Computed values

Ca2NH (space group Fd-3m) | r2SCAN | magnetic moment 0.00 μB/atom
NV⁻ in 3C-SiC with back Sn at (−2, +2, +2)% strain | VASP (PBE) | D value 1523 MHz | ZFS parameter E 78.1 MHz
Bi2O2S (space group Pnnm) | HSE06 | theoretical E_gap 1.53 eV
PbAuBr3 (space group P21/c) | r2SCAN+rVV10 | formation energy -0.64 eV per atom
BiBr2La2 (space group R-3m) | vdW-DF3-opt2 | magnetic moment 0.00 μB/atom
H36Mg15Os6Sb2 (space group P-3m1) | r2SCAN | atomic volume 9.7 Å³/atom
CdO4Sb2 (100) (space group C2/m) | band alignment in G0W0 (on r2SCAN's bands) | G₀W₀ ionization energy (IE) of the lowest-energy facet 6.12 eV | G0W0 electron affinity 2.09 eV
GePtRh (010) (space group Pnma) | r2SCAN | γ_surf 1.62 J m⁻²
Dy6Ni16Si7 (space group Fm-3m), compare: mixture | PBEsol (remark: 4f levels left out) | E_g (PBEsol) 0.00 eV
alpha-PbO (space group P4/nmm) | HSE06+D3 | theoretical E_gap 1.76 eV; vs lab value: band gap = 1.9 eV (tetragonal alpha-PbO, optical measurement)
beta-MoO4Zn | r2SCAN+rVV10 | formation energy -2.03 eV per atom; vs lab value: MoO4Zn (P-1): formation enthalpy = -1139.7 kJ/mol
BBa2Br2Pt2 (space group I4/mmm) | a learned potential, on slabs that it relaxed and DFT didn't | area-weighted surface energy of the Wulff shape (MLIP-relaxed slabs, no DFT relaxation) 0.39 J m⁻² | surface area share of the dominant form in the equilibrium morphology (slabs relaxed by ML potential, not DFT) 64 % | equilibrium morphology flatness from MLFF-optimised slabs without DFT re-optimisation 3.82 | equilibrium morphology elongation (slabs optimised with an ML potential, not with DFT) 1 | equilibrium morphology sphericity (slabs optimised by ML potential, not by DFT) 0.70
SiB6S4 (space group P-3m1) | r2SCAN | theoretical E_gap 0.71 eV
Li8HgCd3Cl16 (space group Pm), (001) surface, another cut | r2SCAN+rVV10 (remark: may be polar) | γ_surf 0.48 J m⁻²
Ni4SnTb (space group F-43m) | r2SCAN | ρ_calc 9.94 g cm⁻³ | energy relative to competing phases 37 meV per atom | DOS at E_F 0.80 per eV per atom
AuBaSn3 (space group I4mm) | PBE | formation energy -0.53 eV per atom
F18O19Sc16Sn4 (space group P1), treated as non-magnetic | HSE06+D3 | formation energy -3.60 eV per atom
Mg–V_O pair (threefold O site) in polar-phase HfO2 for Δμ(O) = −4.5 eV | VASP (HSE06 single points, Freysoldt) | thermodynamic trap depth for the first electron 1.66 eV | optical trap energy of the first electron 2.83 eV | effective Hubbard U of the defect 0.430 eV | binding energy 1.75 eV
BaPtSi (space group P213) | r2SCAN | atomic volume 24.8 Å³/atom
CaMgS2 (space group R-3m), interstitial H | the study of a defect (r2SCAN, against HSE06's band edges) | defect formation energy at mid-gap under the most favorable growth conditions 2.06 eV
(HF)(H2O)(CH3OH) | counterpoise-corrected MP2/CBS with CCSD(T) correction for pairs and strains | binding energy per monomer 25.6 kJ/mol
α-Ga2O3 (space group R-3c) | r2SCAN+rVV10 | effective hole mass m_h* along the direction of largest mass 1.98 m_0 | VB1–VB2 splitting at the VBM 0.22 eV | closest approach in energy of the next band to the lowest conduction band in the vicinity of the CBM 3.89 eV | minimum splitting between the top two valence bands near the VBM 0.06 eV
Ba6Cs2Pd (space group P-3m1) | r2SCAN+rVV10 | atomic volume 65.2 Å³/atom
Mg2Sc (space group Cmmm) | r2SCAN | magnetic moment 0.00 μB/atom